WC gives SnSi$_5$ (I-4m2) (+3% strain applied along the [001] axis) an average volume per atom of 22.7 Å^3/atom.

DFT (PBEsol) predicts that Ba2ZnCd3Ge4 (C222) has an average volume per atom of 23.4 Å^3/atom.

DFT (PBEsol) predicts that tetragonal diiron boride (I4/mcm) (at p = 8 GPa) has an average volume per atom of 8.3 Å^3/atom. In experiments on Fe2B (I4/mcm) at ambient pressure, the volume is 9.24 Å³/atom (diffraction).

DFT (PBEsol) predicts that Y5ScN4 (C2/m) has an average volume per atom of 17.2 Å^3/atom.

N12 predicts that Cd$_3$Hg$_2$S$_4$Te (Imm2) (+3% biaxial strain parallel to (100)) has an average volume per atom of 27.8 Å^3/atom.

HSE06 hybrid DFT predicts that Hg$_3$ZnSeSTe$_2$ (Amm2) has an average volume per atom of 29.7 Å^3/atom.

r2SCAN meta-GGA predicts that Si$_4$C$_3$Ge (P-43m) (+3% biaxial strain parallel to (001)) has an average volume per atom of 13.1 Å^3/atom.

DFT (PBEsol) predicts that In$_4$Ga$_3$P$_3$As$_4$ (R3m) (-1.5% strain applied along the [0001] axis) has an average volume per atom of 24.4 Å^3/atom.

r2SCAN+D3(BJ) gives CdIn2Se4 (I422) an average volume per atom of 26.3 Å^3/atom.

PET-OMat-S (machine-learned potential) gives rock-salt tantalum carbide (-1.6% biaxial strain parallel to (110)) an average volume per atom of 11.0 Å^3/atom. As measured, unstrained TaC (Fm-3m) has a volume of 11.04 Å³/atom (diffraction).

MS0 predicts that InAlBP$_3$ (P3m1) has an average volume per atom of 19.2 Å^3/atom.

DFT-LDA predicts that LaZn$_4$Pd (F-43m) has an average volume per atom of 16.4 Å^3/atom.

r2SCAN+D3(BJ)-ATM gives Zn2InGa3O8 (R-3m) an average volume per atom of 10.8 Å^3/atom.

SevenNet-0 (machine-learned potential) predicts that Ga$_2$AlN$_3$ (I-4m2) (-0.75% biaxial strain parallel to (110)) has an average volume per atom of 11.3 Å^3/atom.

r2SCAN+rVV10 predicts that NbPt (Pmma) has an average volume per atom of 16.1 Å^3/atom.

r2SCAN+rVV10 predicts that YScInN$_3$ (Imm2) has an average volume per atom of 12.9 Å^3/atom.

HSE06 hybrid DFT gives Y4ScAlN6 (C2/m) an average volume per atom of 13.1 Å^3/atom.

r2SCAN meta-GGA gives HfZr$_3$CN$_2$ (Imm2) an average volume per atom of 14.0 Å^3/atom.

SCAN+rVV10 gives CsRbAuSb (P2$_1$/m) an average volume per atom of 39.3 Å^3/atom.

HSE06 hybrid DFT predicts that MoW3Se12 (R-3) has an average volume per atom of 21.7 Å^3/atom.

WC predicts that Ta$_2$NbB$_6$ (P6/mmm) has an average volume per atom of 9.1 Å^3/atom.

r2SCAN meta-GGA gives BaSrTe$_2$ (R3m) an average volume per atom of 40.9 Å^3/atom.

DFT-LDA gives GeSi$_4$ (C2/m) an average volume per atom of 20.0 Å^3/atom.

OFR2 predicts that SrHfPt2 (Cmmm) has an average volume per atom of 21.0 Å^3/atom.

PBEsol+U predicts that EuAg5 (F-43m) has an average volume per atom of 19.7 Å^3/atom. In the lab, EuAg5 (P6/mmm) shows a volume of 21.17 Å³/atom (diffraction).

EAM (force field) predicts that Co$_2$FeAl (Fm-3m) has an average volume per atom of 12.2 Å^3/atom.

DFT (PBEsol) gives BaTaRuAs$_2$ (I-4m2) an average volume per atom of 21.6 Å^3/atom.

r2SCAN meta-GGA gives Be2CdHgS4 (I-4) an average volume per atom of 19.1 Å^3/atom.

r2SCAN+rVV10 gives Co$_3$PdMn$_4$ (Im-3m) an average volume per atom of 12.3 Å^3/atom.

r2SCAN meta-GGA gives lime (calcium oxide) (-0.8% strain applied along the [110] axis) an average volume per atom of 13.7 Å^3/atom. Experimentally, unstrained CaO (Fm-3m) has a volume of 13.97 Å³/atom (293 K, diffraction).

r2SCAN meta-GGA gives YTeO (Cmce) an average volume per atom of 20.8 Å^3/atom.

HSE06 hybrid DFT gives Ca2Rh3Ni (R-3m) an average volume per atom of 16.9 Å^3/atom.